Simulation summary

Formula, Space group, Functional, Volume per atom [Å3/atom], experiment
rhombohedral NiKP3O9, R3, MACE-MPA-0 (machine-learned potential), 15.2, volume 14.58 Å³/atom (diffraction)